Computed values

DFT (PBE) run on Ag3Sb [Pmm2] finished: formation energy = 0.08 eV per atom; vs experimental value: formation enthalpy = 0.841 kJ/mol, or 0.002179 eV/atom (298.15 K, solid-state galvanic cell)